{"compound": "F7 K3 Si1", "space_group": "#127", "method": "HSE06", "calculated band-gap energy [eV]": 8.43}
{"compound": "Hg7 Mg8 Rh1 S8 Se8", "space_group": "#160", "method": "HSE06", "calculated band-gap energy [eV]": 1.14}
{"compound": "Be2AlSbTe2", "space_group": "P63mc", "method": "r2SCAN+rVV10", "calculated band-gap energy [eV]": 1.75}
{"compound": "RbNbOBr4", "space_group": "C2", "method": "r2SCAN+rVV10", "calculated band-gap energy [eV]": 2.18}
{"compound": "Ca1 Co2 O12 Si3 Y2", "space_group": "#142", "method": "r2SCANh", "calculated band-gap energy [eV]": 3.53}
{"compound": "As1 Fe1 O4", "space_group": "#152", "method": "HSE06", "calculated band-gap energy [eV]": 4.51}
{"compound": "C4 Hf1 Ti2 W1", "space_group": "#194", "method": "r2SCAN", "calculated band-gap energy [eV]": 0.00}
{"compound": "Cd9 Ge1 In14 S32", "space_group": "#160", "method": "HSE06", "calculated band-gap energy [eV]": 0.78}
{"compound": "Ba4 Hf1 O12 Ti3", "space_group": "#107", "method": "HSE06", "calculated band-gap energy [eV]": 3.64}
{"compound": "Co1 Ga3 O10 Si2", "space_group": "#18", "method": "HSE06", "calculated band-gap energy [eV]": 3.99}
{"compound": "Ca1 O1", "space_group": "#194", "method": "HSE06", "calculated band-gap energy [eV]": 5.43, "observed": "Ca1 O1 (Fm-3m): band gap = 7.0 eV"}
{"compound": "Al6 Co8 Na1 Si2 Sr2", "space_group": "#123", "method": "r2SCAN", "calculated band-gap energy [eV]": 0.00}
{"compound": "Cs8 I6 Pd1", "space_group": "#221", "method": "r2SCAN+rVV10", "calculated band-gap energy [eV]": 1.02}
{"compound": "Al6 Ge1 P8 Zn1", "space_group": "#8", "method": "HSE06", "calculated band-gap energy [eV]": 1.36}
{"compound": "Br5 Cs2 In1", "space_group": "#123", "method": "QSGW", "calculated band-gap energy [eV]": 5.14}
{"compound": "K1 La1 O4 Si1", "space_group": "#14", "method": "HSE06", "calculated band-gap energy [eV]": 6.46}
{"compound": "Mg3(AsO4)2", "space_group": "P4332", "method": "HSE06", "calculated band-gap energy [eV]": 5.26}
{"compound": "Be1 Mg15 O16", "space_group": "#137", "method": "r2SCAN0", "calculated band-gap energy [eV]": 4.29}
{"compound": "As4 O6", "space_group": "#63", "method": "r2SCAN+rVV10", "calculated band-gap energy [eV]": 4.43, "observed": "As4 O6 (monoclinic, P21/c): band gap = 4.0 eV"}
{"compound": "B4 Bi1 Lu1 O12 Sc2", "space_group": "#1", "method": "r2SCAN", "calculated band-gap energy [eV]": 4.37}
{"compound": "Ca3 Cd2 O5", "space_group": "#71", "method": "HSE06", "calculated band-gap energy [eV]": 2.81}
{"compound": "GaC2H6TeBr", "space_group": "#1", "method": "HSE06", "calculated band-gap energy [eV]": 2.71}
{"compound": "LiCaYMg3N4", "space_group": "P1", "method": "HSE06", "calculated band-gap energy [eV]": 3.19}
{"compound": "Na3ScIr2Te6", "space_group": "C2/m", "method": "HSE06", "calculated band-gap energy [eV]": 1.28}
{"compound": "ZnSc2O4 spinel", "method": "HSE06", "calculated band-gap energy [eV]": 4.89}
{"compound": "Cu2 La1 Pd5", "space_group": "#139", "method": "r2SCAN", "calculated band-gap energy [eV]": 0.00}
{"compound": "orthorhombic SrPbO3", "space_group": "#62", "system": "start: r²SCAN", "method": "GW (G0W0 from r2SCAN)", "calculated band-gap energy [eV]": 1.57, "observed": "band gap = 1.76 eV (optical)"}
{"compound": "O3 Rh1 Sc1", "space_group": "#73", "method": "HSEsol", "calculated band-gap energy [eV]": 2.28}
{"compound": "Cu3 La1 S2 Se1", "space_group": "#62", "method": "HSE06+D3", "calculated band-gap energy [eV]": 1.79}
{"compound": "Cs7 Sb1 Te2", "space_group": "#10", "method": "HSE06", "calculated band-gap energy [eV]": 0.92}
{"compound": "Cs2 I4 Sr1", "space_group": "#55", "method": "HSE06", "calculated band-gap energy [eV]": 4.69}
{"compound": "Ga1 H2 Ru1 Th1", "space_group": "#194", "method": "r2SCAN", "calculated band-gap energy [eV]": 0.00}